{"compound": "rock salt SrS", "system": "ε = +2.4% along [111], all other strain components zero", "method": "DFT (PBEsol)", "mean distance to the nearest neighbour [Å]": 3.012, "shortest distance from Sr to its first shell of neighbours [Å]": 3.012, "longest distance from Sr to its first shell of neighbours [Å]": 3.012}
{"compound": "antiperovskite Ni₃CdN", "method": "DFT (PBEsol)", "lattice constant a [Å]": 3.797, "density [g/cm³]": 9.176, "mean distance to the nearest neighbour [Å]": 2.056, "experiment": "a = 3.848 Å (powder XRD)"}
{"compound": "Li₃Ga₂", "space_group": "R3̄m", "method": "DFT (PBEsol)", "phonon-limited resistivity at 300 K [μΩ cm]": 12}
{"compound": "NaInSe2", "space_group": "R-3m", "method": "DFT (PBEsol)", "lattice constant a [Å]": 3.972, "lattice constant c [Å]": 20.90, "density [g/cm³]": 5.158, "mean distance to the nearest neighbour [Å]": 2.823, "experiment": "a = 3.972, c = 20.89 Å (powder, X-ray diffraction)"}
{"compound": "Ta2RhAl5", "space_group": "P4/mmm", "method": "optB86b-vdW", "volume [Å³/atom]": 16}
{"compound": "LiI", "space_group": "P6₃mc", "method": "HSE06@PBE", "theoretical band gap [eV]": 5.3, "experiment": "LiI (P63mc): optical gap = 6.12 eV (film, exciton spectrum)"}
{"compound": "Na3As-type Na₃P", "system": "+2% (0001) biaxial strain", "method": "HSE06@PBE", "theoretical smallest direct gap [eV]": 1.066}
{"compound": "antifluorite Na₂Se", "method": "PBE0@PBE", "theoretical smallest direct gap [eV]": 3.648}